{"compound": "Y2GeSiO7", "space_group": "Cm", "system": "+1% biaxial strain in (010), no Poisson relaxation", "method": "SevenNet-l3i5 (machine-learned potential)", "energy relative to the unstrained cell [meV/atom]": 2.632, "mean in-plane stress, positive in tension [GPa]": 2.969}
{"compound": "Hf2NbCN2", "space_group": "I4mm", "method": "GGA-PBEsol", "density of states within about 0.2 eV of the Fermi level [states/eV per atom]": 0.290, "Drude plasma energy (mean over directions) [eV]": 6.771, "Drude plasma energy (in the basal plane) [eV]": 7.843, "Drude plasma energy (along c) [eV]": 3.813, "resistivity times mean free path, ρλ (mean over directions) [10⁻¹⁶ Ω m²]": 8.821, "resistivity times mean free path, ρλ (in the basal plane) [10⁻¹⁶ Ω m²]": 6.815}
{"compound": "Ge3Si", "space_group": "P3m1", "system": "under biaxial strain of -0.75% in the (0001) plane", "method": "GGA-PBEsol", "volume [Å³/atom]": 21.9}
{"compound": "Sr2TiNbO6", "space_group": "P4/mmm", "system": "+1.2% uniaxial strain along [001]", "method": "GGA-PBEsol", "lattice constant a [Å]": 3.954, "lattice constant c [Å]": 8.011, "density [g/cm³]": 5.463, "mean distance to the nearest neighbour [Å]": 2.130, "shortest distance from Nb to its first shell of neighbours [Å]": 1.977, "longest distance from Nb to its first shell of neighbours [Å]": 2.013}
{"compound": "tetragonal HfO2", "system": "uniaxially strained by +1.6% along [100]", "method": "DFT-LDA", "remark": "without LO-TO splitting", "highest zone-center phonon frequency [cm-1]": 679, "lab value": "unstrained HfO2 (P21/c): highest zone-centre phonon = 773 cm⁻¹ (Raman scattering)"}
{"compound": "GeSi3O8", "space_group": "C2", "system": "-2.4% uniaxial strain along [100], other dimensions held", "method": "GGA-PBEsol", "mean distance to the nearest neighbour [Å]": 1.645, "shortest distance from O to its first shell of neighbours [Å]": 1.630, "longest distance from O to its first shell of neighbours [Å]": 1.761}
{"compound": "Cd7S6Se", "space_group": "R3m", "system": "-1.5% biaxial strain in (0001), no Poisson relaxation", "method": "GGA-PBE", "hole mass (harmonic mean over directions) [m_e]": 0.372, "energy relative to the unstrained cell [meV/atom]": 5.461, "mean in-plane stress, positive in tension [GPa]": -1.935}
{"compound": "Ge2Si3", "space_group": "R-3m", "method": "GGA-PBEsol", "calculated band gap [eV]": 0.27}